Q: What does r2SCANh give for the manganese indium fluoride MnIn2F6 (P-1)?
A: The volume per atom is 13.8 Å3/atom.

Task: estimate the DFT-HSE06 result for Ba3Ca2Si2N6 (C2/c).
Answer: volume per atom 17.1 Å3/atom

Q: What does DFT-r2SCAN give for the strontium indium nitride SrIn2N2 (R-3m)?
A: The volume per atom is 17.6 Å3/atom.

Q: What does r2SCAN+U give for NaNi(SO4)F (C2/c)?
A: The volume per atom is 11.3 Å3/atom.

Task: estimate the r2SCAN+U result for Bi2MgMnO6 (R3).
Answer: volume per atom 12.0 Å3/atom

Q: What does r2SCAN+rVV10 give for Sc5SiTe4 (R-3m)?
A: The volume per atom is 24.4 Å3/atom.

As measured, Na2Ti3O7 (P21/m) has a volume of 12.16 Å³/atom (diffraction).
Q: What does r2SCANh give for sodium trititanate (P2_1/m)?
A: The volume per atom is 12.0 Å3/atom.

Q: What does r2SCAN+U give for the tungsten molybdenum oxide WMoO4 (Cmmm)?
A: The volume per atom is 11.8 Å3/atom.

Task: estimate the DFT-r2SCAN result for SrTa2Ir2 intermetallic (I4/mmm).
Answer: volume per atom 21.3 Å3/atom

Q: What does DFT-r2SCAN give for Ca3IrSi3 (Imm2)?
A: The volume per atom is 22.8 Å3/atom.

Task: estimate the DFT-r2SCAN result for CeAu4Zn2 intermetallic (I4/mmm).
Answer: volume per atom 18.7 Å3/atom

Q: What does r2SCAN+rVV10 give for Sr3SbBr3 (Pm-3m)?
A: The volume per atom is 37.3 Å3/atom.

Task: estimate the DFT-r2SCAN result for the gadolinium iron silicide GdFe5Si3 (P4/mmm).
Answer: volume per atom 13.8 Å3/atom

Q: What does DFT-r2SCAN give for Fe3Co7 intermetallic (P4/mmm)?
A: The volume per atom is 11.2 Å3/atom.

In the lab, CaHBr (P4/nmm) shows a volume of 19.62 Å³/atom (diffraction).
Task: estimate the optB86b-vdW result for calcium hydride bromide (P4/nmm).
Answer: volume per atom 19.2 Å3/atom

Q: What does r2SCAN+rVV10 give for K3AsSe3 (P2_13)?
A: The volume per atom is 31.9 Å3/atom.

Task: estimate the DFT-r2SCAN result for AgZnGaSe3 (Cm).
Answer: volume per atom 24.2 Å3/atom

Task: estimate the DFT-r2SCAN result for IrZn (P-6m2).
Answer: volume per atom 13.8 Å3/atom

Q: What does DFT-r2SCAN give for the yttrium palladium arsenide YPd4As2 (P4_2/mnm)?
A: The volume per atom is 17.1 Å3/atom.

Q: What does DFT-r2SCAN give for Ge3Te4 (Cmmm)?
A: The volume per atom is 27.9 Å3/atom.

Task: estimate the r2SCAN+U result for the chromium zirconium oxide CrZr2O6 (P-1).
Answer: volume per atom 10.8 Å3/atom

Task: estimate the DFT-r2SCAN result for ZrTa4N (I4/mmm).
Answer: volume per atom 16.4 Å3/atom

Q: What does DFT-r2SCAN give for Nb2Mn3Al intermetallic (P6_3/mmc)?
A: The volume per atom is 14.8 Å3/atom.

Measurements on Co (P63/mmc) find a volume of 11.08 Å³/atom (diffraction).
Task: estimate the DFT-r2SCAN result for hcp cobalt.
Answer: volume per atom 10.6 Å3/atom

Task: estimate the r2SCAN+rVV10 result for the nickel phosphide Ni8P3 (R-3c).
Answer: volume per atom 10.4 Å3/atom

Task: estimate the DFT-r2SCAN result for the calcium niobium nitride Ca5NbN5 (Pbcm).
Answer: volume per atom 16.2 Å3/atom

Task: estimate the DFT-r2SCAN result for the scandium copper silicide ScCuSi (Pnma).
Answer: volume per atom 15.5 Å3/atom

Task: estimate the DFT-r2SCAN result for the zinc indium chloride ZnInCl3 (P1).
Answer: volume per atom 28.3 Å3/atom

Task: estimate the DFT-HSE06 result for kesterite Cu2BeSnS4.
Answer: volume per atom 18.6 Å3/atom

Q: What does DFT-HSE06 give for the strontium calcium oxide SrCa5O6 (C2/m)?
A: The volume per atom is 14.4 Å3/atom.

Experimentally, Na9ScMo6O24 (R-3) has a volume of 15.60 Å³/atom (295 K, diffraction).
Task: estimate the DFT-r2SCAN result for the sodium scandium molybdenum oxide Na9ScMo6O24 (R-3).
Answer: volume per atom 15.4 Å3/atom

Q: What does DFT-r2SCAN give for GdIrGa5 intermetallic (P4/mmm)?
A: The volume per atom is 18.3 Å3/atom.